We ran MN15-L on VWN in P31m and found that its electronic DOS in a window of about ±0.2 eV centered on the Fermi energy is 0.654 states/eV per atom. When ZrTiSi2 in Amm2 is calculated with DFT-HSE06, the shear sound speed (polycrystalline) is 4.397 km/s and the Debye temperature (elastic) is 574.9 K. When GaAl3Sb4 in Amm2 is calculated with DFT-HSE06, the computed band gap is 1.2 eV. We ran DFT-r2SCAN on KNaSn2Br6 in R3 and found that its directionally averaged hole effective mass (harmonic mean) is 0.618 m0 and its ω_max(Γ) of the simulation cell is 177.4 cm⁻¹. When MnFe in P-6m2 is calculated with LAK, the atomic volume is 11 Å³/atom. We ran DFT-HSE06 on ReFeNi in P3m1 (remark: not the ground state) and found that its electronic DOS in a window of about ±0.2 eV centered on the Fermi energy is 0.672 states/eV per atom, its spin polarization near E_F is -40.38 % and its highest spin magnetic moment among all atomic sites is 3.473 Bohr magnetons. We ran MACE-MPA-0+D3(BJ) (machine-learned potential) on ilmenite-type MgGeO3 in R-3 (ε_biax = +1.5% in the (10-10) plane) and found that its strain-induced change in total energy is 4.495 meV/atom and its half-trace of the in-plane stress tensor (compression negative) is 4.742 GPa. When Cr4Ru in I4/m (+1% biaxial strain in the (001) plane) is calculated with DFT-r2SCAN, the atomic volume is 12 Å³/atom. When TiAu2 in P2/m is calculated with DFT-r2SCAN, the atomic volume is 17 Å³/atom. In the lab, TiAu2 (I4/mmm) shows a volume of 16.74 Å³/atom (diffraction). We ran WC on Ta4RhAu3 in I4/mmm and found that its electronic DOS in a window of about ±0.2 eV centered on the Fermi energy is 0.604 states/eV per atom. We ran DFT-r2SCAN on AgAlSiS4 in I-4 and found that its static dielectric constant is 7. When SnZrSi2O7 in C2 is calculated with DFT-PBEsol, the computed direct gap E_g,dir is 3.126 eV. When Pt4NiAu in P4/mmm is calculated with r2SCAN-L, the ΔH_f is 0.0 eV per atom. When BaZn2Al in R-3m is calculated with DFT-PBEsol, the atomic volume is 24 Å³/atom. We ran HSE03 on Pd2In3 in P-3m1 (ε_biax = -0.8% in the (0001) plane) and found that its softest optical mode frequency at q = 0 (negative if unstable) is 89.58 cm⁻¹. When InAlPAs in P3m1 (+3% [1-100]/[0001] shear strain) is calculated with r2SCAN+D4, the computed band gap is 1.4 eV. We ran DFT (LDA) on Na2SnGeCl6 in R3 (-0.5% uniaxial strain along [1-100]) and found that its computed band gap is 2.6 eV. We ran DFT-r2SCAN on AlZn3 in Pm-3m (with the lattice vectors of AlPd3) and found that its softest optical mode frequency at q = 0 (negative if unstable) is 119.3 cm⁻¹. We ran PET-MAD-S 1.6+D3(BJ) (machine-learned potential) on Al5AsSb4 in Cm (remark: without LO-TO splitting) and found that its highest phonon wavenumber at q = 0 (without LO–TO splitting) is 344 cm⁻¹. We ran DFT-HSE06 on YInO3 in Pnma (biaxially strained by +3% in the (001) plane, cell otherwise fixed) and found that its computed band gap is 3.9 eV. Experimentally, unstrained YInO3 (P63cm) has a band gap of 3.8 eV (powder, diffuse reflectance edge). We ran DFT-HSE06 on ZrAgSn in F-43m and found that its C44 is 45.95 GPa, its VRH Poisson's ratio is 0.351, its longitudinal wave velocity of the polycrystalline aggregate is 4.370 km/s, its shear sound speed (polycrystalline) is 2.094 km/s and its Debye temperature (elastic) is 247.8 K. When NaCaCdSb in F-43m is calculated with PET-OMAD-S (machine-learned potential), the atomic volume is 26 Å³/atom. We ran DFT-r2SCAN on KMgBO3 in C2/c and found that its ΔH_f is -2.6 eV per atom. When TiSiO4 in Pmc21 is calculated with DFT-PBEsol, the computed direct gap E_g,dir is 2.186 eV. We ran DFT-r2SCAN on NiMoO3 in R-3 and found that its electronic DOS in a window of about ±0.2 eV centered on the Fermi energy is 0.301 states/eV per atom, its spin polarization near E_F is 76.54 % and its highest spin magnetic moment among all atomic sites is 1.489 Bohr magnetons. We ran evGW0@r2SCAN on cinnabar (HgS) (+1.5% [0001] uniaxial strain, lateral dimensions fixed) and found that its computed direct gap E_g,dir is 2.612 eV. Experimentally, unstrained HgS (P3221) has a band gap of 2.0 eV. When MnSTe in F-43m is calculated with DFT (LDA) (remark: doubtful: it includes the strain energy of another functional's geometry), the ΔH_f is -0.6 eV per atom. We ran DFT-r2SCAN on TiPtAuCu in I-4m2 (remark: doubtful: the average over energy may be far from the value at the Fermi level itself, and can even change the other way) and found that its electronic DOS in a window of about ±0.2 eV centered on the Fermi energy is 0.700 states/eV per atom and its average Fermi velocity is 1.708 10⁵ m/s. When SnZn4Se5 in I-4 is calculated with DFT-HSE06, the softest optical mode frequency at q = 0 (negative if unstable) is 54.33 cm⁻¹. When Mg3YAu4 in P4/mmm is calculated with PET-OMAD-S (machine-learned potential), the atomic volume is 19 Å³/atom. We ran HSEsol on Cu2AlBSe4 in I-4 (+3% [001] uniaxial strain, lateral dimensions fixed) (remark: without LO-TO splitting) and found that its highest phonon wavenumber at q = 0 (without LO–TO splitting) is 562 cm⁻¹. We ran WC on KAlS2 in R-3m and found that its directionally averaged hole effective mass (harmonic mean) is 0.756 m0, its Voigt–Reuss–Hill shear modulus is 35.44 GPa, its E_Hill is 88.24 GPa, its C11 is 111.3 GPa and its C12 is 38.20 GPa.